DFT results

cubic perovskite caesium lead fluoride, biaxial ε∥ = +1%, (001) plane; PBE; V/N: 24 Å³ per atom [measured: unstrained CsPbF3 (Pm-3m): volume = 22.12 Å³/atom (diffraction)]
Mg2Cu2SiGeO8 (Imm2); MACE-MPA-0 (machine-learned potential); V/N: 10 Å³ per atom
Gd3Ni7P4 (C2/m); PBE+U; V/N: 14 Å³ per atom
FeIr (R-3m); PBEsol; V/N: 13 Å³ per atom
W4Hf3Si5 (Cm), biaxial ε∥ = -1.5%, (001) plane; PBE; V/N: 16 Å³ per atom
Cs2TiF6 (cesium hexafluorotitanate(IV)) (P-3m1), under uniaxial strain of +1.2% in the [1-100] direction; PET-OMat-S+D3(BJ) (machine-learned potential); V/N: 19 Å³ per atom [measured: unstrained Cs2TiF6 (P-3m1): volume = 18.59 Å³/atom (295 K, diffraction)]
GaTaAs2I2 (Pm), under 1 GPa pressure; PBE+D3(BJ); V/N: 25 Å³ per atom
B2 nickel monoaluminide (Pm-3m), under uniaxial strain of +1.2% in the [001] direction; EAM (force field); V/N: 11 Å³ per atom [measured: unstrained NiAl (Pm-3m): volume = 11.96 Å³/atom (diffraction)]
Ti3MoN2 (Imm2), biaxial ε∥ = -1%, (100) plane; PBEsol; V/N: 12 Å³ per atom
NaReS4 (I4_1/amd); SevenNet-0 (machine-learned potential) (remark: doubtful: it relaxed to a cell whose proportions differ from the given one's by over 8%); V/N: 26 Å³ per atom
TaMo2 (Fmmm); EAM (force field); V/N: 16 Å³ per atom
Co3NiTi2 (Amm2); PET-OMat-S (machine-learned potential); V/N: 12 Å³ per atom
TiZrCN (P4/mmm), +3% uniaxial strain along [100]; revTPSS; V/N: 12 Å³ per atom
AgCu (P3m1); MACE-MPA-0 (machine-learned potential); V/N: 15 Å³ per atom
Sn2Ge3Se2Te3 (Cm), +3% biaxial strain in the (001) plane; PET-OMAD-S (machine-learned potential); V/N: 28 Å³ per atom
Ba2TiRuO6 (P4/mmm), biaxial ε∥ = -1%, (001) plane; PET-OMat-S (machine-learned potential); V/N: 13 Å³ per atom
Ta5Ti2Ru7 (P4/mmm), -0.75% biaxial strain in the (001) plane; PBEsol; V/N: 15 Å³ per atom
wurtzite mercury(II) sulfide, under uniaxial strain of -1.2% in the [11-20] direction; PET-MAD-S 1.6 (machine-learned potential); V/N: 26 Å³ per atom [measured: unstrained HgS (F-43m): volume = 25.05 Å³/atom (diffraction)]
Ru2PtNi (P3m1), biaxial ε∥ = -0.5%, (0001) plane; PBEsol; V/N: 13 Å³ per atom
TaMo4 (Fmmm); EAM (force field); V/N: 16 Å³ per atom
SnGe6Pb (Pm), biaxial ε∥ = -2%, (100) plane; GFN1-xTB (tight binding); V/N: 27 Å³ per atom
Sr2ZrSnO6 (C2/m), biaxial ε∥ = +0.75%, (001) plane; PBE; V/N: 14 Å³ per atom
YMn2Al2 (Imma); PBE; V/N: 17 Å³ per atom
α-trilithium nitride; AM05; V/N: 11 Å³ per atom [measured: volume = 11.36 Å³/atom (diffraction)]
ScGa2AlO6 (Cm), under 10 GPa pressure; SevenNet-0+D3(BJ) (machine-learned potential); V/N: 10 Å³ per atom
LaYGa2O6 (P4/mmm); RPBE; V/N: 12 Å³ per atom
hcp Mg (P63/mmc), +0.75% uniaxial strain along [11-20]; MACE-MPA-0 (machine-learned potential); V/N: 23 Å³ per atom [measured: unstrained Mg (P63/mmc): volume = 23.24 Å³/atom (diffraction)]
YSc2In3N6 (Cm), -2.4% biaxial strain in the (001) plane; MACE-MPA-0 (machine-learned potential); V/N: 13 Å³ per atom
ordered SnS1.5Se0.5 (P3m1); vdW-DF-C09; V/N: 22 Å³ per atom
CdSiBi2 (P-4m2); PBEsol; V/N: 27 Å³ per atom
ordered Mg0.75Zn0.25O (Imm2); PBE; V/N: 11 Å³ per atom
Ge (germanium) (Ia-3); TPSS; V/N: 22 Å³ per atom [measured: Ge (Fd-3m): volume = 22.63 Å³/atom (298 K, diffraction)]